1. trigonal Co1 I1 O6 Pb1 (space group P312): DFT-HSE06 calculated band gap 3.2 eV
2. orthorhombic Be1 N2 W1 (space group Pbca): r2SCANh calculated band gap 2.0 eV
3. Eu2CdBi2 (space group Cmc21): DFT-HSE06 calculated band gap 0.0 eV
4. Pb2ZnWO6 (space group R3): DFT-HSE06 calculated band gap 3.5 eV
5. CuBS2 (space group C222): DFT-HSE06 calculated band gap 2.7 eV [lab value: CuBS2 (I-42d): band gap = 3.61 eV (powder, UV-Vis diffuse reflectance)]
6. CsPbCl3 (space group Imma): r2SCAN+rVV10 calculated band gap 2.6 eV
7. monoclinic Hf2 La1 O8 Ta1 (space group P2): DFT-r2SCAN calculated band gap 4.5 eV
8. hexagonal Cr1 H3 Rb1 (space group P6₃/mmc): r2SCAN+rVV10 calculated band gap 0.5 eV
9. trigonal bismuth monotelluride (space group P3̄m1): DFT-PBE calculated band gap 0.0 eV
10. Cu2SiSe3 (space group Cmc21): DFT-HSE06 calculated band gap 1.8 eV
11. monoclinic K6 S9 Ti2 (space group P2): DFT-HSE06 calculated band gap 2.0 eV
12. rhombohedral As1 Lu3 Te4 Tl2 (space group R3̄m): DFT-HSE06 calculated band gap 0.1 eV
13. orthorhombic Cl8 Fe1 Os1 (space group Immm): DFT-HSE06 calculated band gap 1.6 eV
14. tetragonal As1 Cl1 Fe2 O4 (space group I4₁/a): r2SCAN+U calculated band gap 2.1 eV
15. YAgSn2Se4 (space group C2/m): HSEsol calculated band gap 1.1 eV
16. cubic Ca1 Li1 Pt1 Sb1 (space group F4̄3m): DFT-PBE calculated band gap 0.0 eV